Computed values

We ran r²SCAN on TaCuO3 in C2/m (remark: without LO-TO splitting) and found that its ω_max(Γ) is 924 cm-1. When InMo3 in Pm-3n is calculated with WC (remark: without LO-TO splitting), the ω_max(Γ) is 240 cm-1. We ran GGA-PBEsol on ZnN6 in C2 (-1.6% biaxial strain parallel to (001)) (remark: without LO-TO splitting) and found that its ω_max(Γ) is 2227 cm-1. We ran MACE-MPA-0 (machine-learned potential) on ordered Mg0.8Zn0.2S0.8Te0.2 in I-4 (remark: without LO-TO splitting) and found that its ω_max(Γ) is 318 cm-1. We ran HSE on Ba4N2FCl in R-3m (remark: without LO-TO splitting) and found that its ω_max(Γ) is 432 cm-1. When ZrAl3-type InPd3 (-2% biaxial strain parallel to (100)) is calculated with HSE (remark: without LO-TO splitting), the ω_max(Γ) is 212 cm-1. When ScGa5InSb7 in R3m is calculated with r²SCAN (remark: without LO-TO splitting), the ω_max(Γ) is 255 cm-1. We ran GGA-PBEsol on ordered Sn0.3Si0.7 in Imm2 (remark: without LO-TO splitting) and found that its ω_max(Γ) is 464 cm-1. We ran HSE on AgSeO3 in P21/m (remark: without LO-TO splitting) and found that its ω_max(Γ) is 867 cm-1. We ran GGA-PBEsol on CaNiC in P42/mmc (remark: without LO-TO splitting) and found that its ω_max(Γ) is 854 cm-1. When LiMgIrSn in F-43m is calculated with HSE (remark: without LO-TO splitting), the ω_max(Γ) is 370 cm-1. We ran r²SCAN on Be3MgSe3Te in Pmm2 (remark: without LO-TO splitting) and found that its ω_max(Γ) is 554 cm-1. When CuAg2Pt3 in P-3m1 (-1% uniaxial deformation along [11-20]) is calculated with GGA-PBEsol (remark: without LO-TO splitting), the ω_max(Γ) is 242 cm-1. We ran GGA-PBEsol on TaAl3O7 in C2221 (remark: without LO-TO splitting) and found that its ω_max(Γ) is 979 cm-1. We ran AM05 on Pd2HfMg in Fm-3m (remark: without LO-TO splitting) and found that its ω_max(Γ) is 272 cm-1. When CdInNO in Pmc21 is calculated with r²SCAN (remark: without LO-TO splitting), the ω_max(Γ) is 600 cm-1. When InAl3AsSb3 in Cm (+3% biaxial strain in the (001) plane) is calculated with r²SCAN (remark: without LO-TO splitting), the ω_max(Γ) is 321 cm-1. We ran PET-OMat-S (machine-learned potential) on Al4PtRh3 in Pmmm (remark: without LO-TO splitting) and found that its ω_max(Γ) is 319 cm-1. When AlZnPSe in R3m is calculated with PET-OMat-S (machine-learned potential) (remark: without LO-TO splitting), the ω_max(Γ) is 420 cm-1. We ran GGA-PBEsol on cristobalite-type PNO in I212121 (+2% biaxial strain parallel to (010)) (remark: without LO-TO splitting) and found that its ω_max(Γ) is 1270 cm-1. We ran GGA-PBEsol on GaInO3 in R3c (+0.75% biaxial strain parallel to (0001)) (remark: without LO-TO splitting) and found that its ω_max(Γ) is 622 cm-1. When LaNi2SbAs in Cmcm is calculated with GGA-PBEsol (remark: without LO-TO splitting), the ω_max(Γ) is 265 cm-1. We ran GGA-PBEsol on MgCa2B2O6 in C2/m (remark: without LO-TO splitting) and found that its ω_max(Γ) is 1299 cm-1. We ran r²SCAN on ordered CdS0.4Te0.6 in I-4m2 (remark: without LO-TO splitting) and found that its ω_max(Γ) is 255 cm-1. When MoMn3 in Immm is calculated with GGA-PBEsol (remark: without LO-TO splitting), the ω_max(Γ) is 296 cm-1. We ran HSE on LaPt3Ga4 in P4/mmm (remark: without LO-TO splitting) and found that its ω_max(Γ) is 202 cm-1. We ran GGA-PBEsol on GaAlPSb in P-4m2 (at 6 GPa) (remark: without LO-TO splitting) and found that its ω_max(Γ) is 433 cm-1. We ran GGA-PBEsol on Pd4PtNiMg6 in I4/mmm (+1.6% uniaxial deformation along [001]) (remark: without LO-TO splitting) and found that its ω_max(Γ) is 330 cm-1. We ran GGA-PBEsol on CuNiSr2As2 in P-6m2 (remark: without LO-TO splitting) and found that its ω_max(Γ) is 234 cm-1. When GeBi2Te4 in R-3m (pressurized to 1.5 GPa) is calculated with GFN1-xTB (tight binding) (remark: without LO-TO splitting), the ω_max(Γ) is 181 cm-1. When GeBi2Te4 (R-3m) at ambient pressure is measured, the highest zone-centre phonon is 152 cm⁻¹ (single crystal, 300 K, Raman scattering). When CrZnF6 in R-3 (+2.4% [0001] uniaxial strain, lateral dimensions fixed) is calculated with HSE (remark: without LO-TO splitting), the ω_max(Γ) is 664 cm-1. We ran MACE-MPA-0 (machine-learned potential) on WAlS4 in Cmmm (remark: without LO-TO splitting) and found that its ω_max(Γ) is 403 cm-1.